We ran HSE06 hybrid DFT on BaCa$_{2}$(AsO$_{4}$)$_{2}$ (space group R$\bar{3}$) and found that its static permittivity is 14.4.
When Mg$_{2}$Si$_{2}$Sb$_{3}$P (space group C2) is calculated with r2SCANh, the static permittivity is 11.5.
We ran HSEsol on Zn$_{2}$GeS$_{4}$ (space group I$\bar{4}$) and found that its static permittivity is 8.3.
When Mg$_{4}$Fe$_{3}$GaO$_{4}$(BO$_{3}$)$_{4}$ (space group Pm) is calculated with r2SCAN+U, with HSE06's ε∞, the static permittivity is 11.3.
We ran HSE06 hybrid DFT on Li2Ti4O9 (space group C2/m) and found that its static permittivity is 17.4.
When Bi$_{2}$Si$_{3}$O$_{9}$ (space group P6$_{3}$/m) is calculated with r2SCANh, the static permittivity is 9.4.
When In$_{2}$TiO$_{5}$ (space group Pnma) is calculated with r2SCANh, the static permittivity is 21.9.
When HgZn$_{3}$Te$_{4}$ (space group I$\bar{4}$2m) is calculated with r2SCAN+rVV10, the static permittivity is 12.5.
When CaBi$_{2}$Te$_{4}$ (space group R$\bar{3}$m) is calculated with r2SCAN+rVV10, the static permittivity is 36.7.
We ran r2SCAN+U, with HSE06's ε∞ on MgMnGe$_{2}$O$_{6}$ (space group R3) and found that its static permittivity is 11.4.
In the lab, Si2ON2 (Cmc21) shows a static permittivity of 6.17 (dielectric measurement at 1 MHz). We ran GGA-PBEsol on Si$_{2}$ON$_{2}$ (space group Cmc2$_{1}$) and found that its static permittivity is 6.3.
We ran r2SCAN+U, with HSE06's ε∞ on LiMnVF$_{6}$ (space group P321) and found that its static permittivity is 7.3.
As measured, SrSiO3 (C2/c) has a static permittivity of 7 (approximate value). When α-SrSiO$_{3}$ (space group C2/c) is calculated with r2SCANh, the static permittivity is 7.0.
We ran r2SCAN meta-GGA on Mg$_{3}$ZnTe$_{4}$ (space group I$\bar{4}$2m) and found that its static permittivity is 8.0.
We ran r2SCAN meta-GGA on Zn$_{2}$VN$_{3}$ (space group Cmc2$_{1}$) and found that its static permittivity is 16.2.
When LiAgHgI$_{4}$ (space group I$\bar{4}$) is calculated with r2SCAN+rVV10, the static permittivity is 7.9.
When LiAlTe$_{2}$ (space group I$\bar{4}$2d) is calculated with r2SCANh, the static permittivity is 7.5.
We ran r2SCAN+U, with HSE06's ε∞ on Cu$_{2}$CoSiO$_{5}$ (space group C2/m) and found that its static permittivity is 6.9.
When Bi$_{4}$Ta$_{2}$O$_{11}$ (space group P$\bar{1}$) is calculated with HSE06 hybrid DFT, the static permittivity is 63.3.
We ran PBE0 on Ba4Hf3O10 (space group I4/mmm) and found that its static permittivity is 32.1.
Measurements on LaAlO3 (R-3c) find a static permittivity of 23.4 (perovskite, at microwave frequency). We ran r2SCAN0 on rhombohedral LaAlO$_{3}$ and found that its static permittivity is 24.9.
We ran r2SCAN+U, with HSE06's ε∞ on Mn$_{3}$WO$_{6}$ (space group R$\bar{3}$) and found that its static permittivity is 29.5.
In the lab, Ba2V2O7 (P-1) shows a static permittivity of 7 (ceramic, at microwave frequency). We ran r2SCAN meta-GGA on Ba2V2O7 (space group P-1) and found that its static permittivity is 10.2.
We ran HSE06 hybrid DFT on Dy$_{2}$Ge$_{2}$O$_{7}$ (space group C2/m) and found that its static permittivity is 11.0.
When NaInSe$_{2}$ (space group R$\bar{3}$m) is calculated with r2SCAN+rVV10, the static permittivity is 15.3.
When KLa$_{2}$NbO$_{6}$ (space group C2/m) is calculated with HSE06 hybrid DFT, the static permittivity is 14.6.
We ran r2SCAN, with HSE06's ε∞ on Na$_{2}$MnSiO$_{4}$ (space group Pc) and found that its static permittivity is 5.7.
When Sr2Hf7O16 (space group R-3) is calculated with r2SCAN0, the static permittivity is 16.2.
When KLaO2 (space group R-3m) is calculated with r2SCANh, the static permittivity is 17.5.
When LaTaO4 (P21/c) is measured, the static permittivity is 21.2 (monoclinic P21/c, ceramic, 300 K, infrared reflectivity fit). When monoclinic LaTaO$_{4}$ is calculated with r2SCAN meta-GGA, the static permittivity is 62.4.
When LaHfSbO6 (space group P312) is calculated with r2SCAN meta-GGA, the static permittivity is 16.7.
When Mg2In3CrS8 (space group R-3m) is calculated with r2SCAN, with HSE06's ε∞, the static permittivity is 10.8.